{"compound": "C₁₆H₁₀HgN₄O₂", "space_group": "P1̄", "method": "rVV10", "lattice constant a [Å]": 4.592, "lattice constant b [Å]": 7.355, "lattice constant c [Å]": 10.76, "density [g/cm³]": 2.399, "mean distance to the nearest neighbour [Å]": 1.207, "measured": "a = 4.555, b = 7.537, c = 10.635 Å (single crystal, 85 K, single-crystal X-ray diffraction, on the paper's own axes)"}
{"compound": "Cu₅NiPt₄", "space_group": "P4/mmm", "system": "+1% equibiaxial strain in (001)", "method": "r2SCAN", "lattice constant a [Å]": 2.776, "lattice constant c [Å]": 16.93, "density [g/cm³]": 14.72, "mean distance to the nearest neighbour [Å]": 2.573, "shortest distance from Cu to its first shell of neighbours [Å]": 2.442, "longest distance from Cu to its first shell of neighbours [Å]": 2.904}
{"compound": "Mo₃Nb₂Ti", "space_group": "Cmmm", "system": "+0.75% equibiaxial strain in (010)", "method": "r2SCAN", "lattice constant a [Å]": 4.555, "lattice constant b [Å]": 13.43, "lattice constant c [Å]": 3.224, "density [g/cm³]": 8.782, "mean distance to the nearest neighbour [Å]": 2.749, "shortest distance from Mo to its first shell of neighbours [Å]": 2.738}
{"compound": "AgMg₄Pt₂", "space_group": "R3̄m", "system": "-1.6% equibiaxial strain in (0001)", "method": "r2SCAN", "lattice constant a [Å]": 4.439, "lattice constant c [Å]": 21.70, "density [g/cm³]": 8.005, "mean distance to the nearest neighbour [Å]": 2.670, "shortest distance from Mg to its first shell of neighbours [Å]": 2.633, "longest distance from Mg to its first shell of neighbours [Å]": 3.390}